Calculations on GaSiCN in P3m1 with HSE06 yield a calculated smallest direct gap of 4.144 eV.
Calculations on AgInGeSe4 in I-4 with r2SCAN-L yield a calculated smallest direct gap of 1.171 eV.
Experiment gives SrZnO2 (Pnma) a band gap of 3.95 eV (nanostructure, optical absorption edge). With HSE06, we obtain for SrZnO2 in R-3m a calculated smallest direct gap of 4.102 eV.
Calculations on cubic perovskite CsHgF3 in Pm-3m (-3.6% biaxial strain in the (111) plane) with GW (G0W0@PBE) yield a calculated smallest direct gap of 4.796 eV.
Calculations on CsRb2As in Fm-3m (on the lattice of CsK2As) with HSE06 yield a calculated smallest direct gap of 1.883 eV.
Calculations on Ca3AlGa2Si2NbO14 in C2 (+1% uniaxial strain along [100]) with HSE06 yield a calculated smallest direct gap of 5.522 eV.
Calculations on Li2BaSbP in I4mm (on the lattice of Li2BaAsP) with HSE06 yield a calculated smallest direct gap of 0.577 eV.
With evGW0@r2SCAN, we obtain for Cs4Sr4AsPBi2 in I4mm a calculated smallest direct gap of 1.904 eV.
Calculations on TeOF2 in Pca21 with HSE06+D3(BJ) yield a calculated smallest direct gap of 4.728 eV.
With HSE06, we obtain for Ba2CdSeO6 in Fm-3m a calculated smallest direct gap of 1.752 eV.
With HSE06, we obtain for Zr2TiS3Se3 in P3m1 a calculated smallest direct gap of 1.052 eV.
When unstrained SnS2 (P-3m1) is measured, the smallest direct gap is 2.88 eV (optical measurement). Calculations on 2H-SnS2 in P-3m1 (-4.5% biaxial strain in the (0001) plane, other dimensions held) with rev-vdW-DF2 yield a calculated smallest direct gap of 1.768 eV.